First-principles data

[HSE06+BSE] InAl2BN4 (No. 111), at a pressure of 7.5 GPa: refractive index at 589 nm with excitons = 2.405
[r²SCAN] BeZn4SSe4 (No. 160): volume = 21.0 Å³ per atom
[HLE17] Cs2SrMg2S4 (C2/m) (remark: doubtful): hole mass (harmonic mean over directions) = 1.934 m_e
[PET-MAD-S 1.6 (machine-learned potential)] Ga2AlAsBi2 (No. 156): shear modulus (Hill average) = 27.46 GPa, Young's modulus (Hill average) = 69.19 GPa, elastic constant C11 = 86.50 GPa, elastic constant C12 = 29.42 GPa, elastic constant C13 = 25.55 GPa, elastic constant C33 = 98.22 GPa
[HISS] MgHfZnGa (No. 47), keeping the MgTiZnGa lattice: density of states within about 0.2 eV of the Fermi level = 0.228 states/eV per atom, mean Fermi velocity = 8.302 10⁵ m/s
[HSE] AuPt2Zn (No. 123): volume = 15.4 Å³ per atom
[r²SCAN] Al3Co2 (P-3m1): density = 4.945 g/cm³, mean distance to the nearest neighbour = 2.402 Å, lattice constant a = 3.992 Å, lattice constant c = 4.837 Å, mean distance from the Co site to its 11 nearest neighbours = 2.515 Å
[GGA-PBEsol] Mg3ZnSeTe3 (No. 8): transverse speed of sound in a polycrystal = 1.875 km/s, elastic Debye temperature = 201.5 K
[rVV10] AsOF (No. 33), uniaxial strain ∥ [001]: +2% (remark: doubtful: it relaxed to a cell whose proportions differ from the given one's by over 8%): lowest optical phonon at the zone centre (negative if imaginary) = 55.48 cm⁻¹
[HSE] MnFeIn2 (No. 123) (remark: doubtful: it relaxed to a cell whose proportions differ from the given one's by over 8%): volume = 18.6 Å³ per atom
[PET-OMat-S (machine-learned potential)] B1 TaC, +1.6% biaxial strain parallel to (110), zero out-of-plane strain: energy relative to the unstrained cell = 12.49 meV/atom, mean in-plane stress, positive in tension = 10.69 GPa
[vdW-DF3-opt2] La2Rh3Ge (No. 166), -4.5% biaxial strain parallel to (0001): volume = 17.9 Å³ per atom
[r²SCAN] NaSr2AcTe2Se2 (No. 10), uniaxial strain ∥ [010]: +2%: volume = 34.2 Å³ per atom
[PBE0-1/3] Ge5SnS5Te (No. 156), -1.2% biaxial strain parallel to (0001) (remark: doubtful: the k-points may have missed a band edge, or a crossing of bands): calculated smallest direct gap = 2.148 eV
[PET-OMat-S (machine-learned potential)] MoCo8 (No. 139): lowest optical phonon at the zone centre (negative if imaginary) = 147.4 cm⁻¹
[optB86b-vdW] Ni4Sn5Ge3 (No. 215), uniaxial strain ∥ [001]: +2.4% (remark: doubtful): density of states within about 0.4 eV of the Fermi level = 0.414 states/eV per atom
[vdW-DF2] Sc3RuPt2 (P4/mmm): volume = 18.6 Å³ per atom
[optB88-vdW+U] MgVI4 (No. 166): largest spin moment on one atom = 2.734 μB
[HSE] Pb2Bi2STe4 (No. 160): calculated smallest direct gap = 0.556 eV
[GGA-PBEsol] Ca3PN3 (No. 123): volume = 14.9 Å³ per atom
[LDA] CuAl (P4/mmm): volume = 12.6 Å³ per atom; vs lab value: CuAl (C2/m): volume = 14.03 Å³/atom (diffraction)
[LC-ωPBE] Ga6P2AsSb3 (No. 156), uniaxial strain ∥ [0001]: +2.4%: calculated smallest direct gap = 4.380 eV
[PET-MAD-S 1.6 (machine-learned potential)] baddeleyite-type TiO2 (No. 14), +3% biaxial strain parallel to (001) (remark: doubtful): volume = 10.7 Å³ per atom; vs lab value: unstrained TiO2 (P21/c): volume = 8.68 Å³/atom (diffraction)
[GGA-PBEsol] InGaScP3 (No. 186), keeping the InGaAlP3 lattice (remark: without LO-TO splitting): highest zone-center phonon = 416 cm⁻¹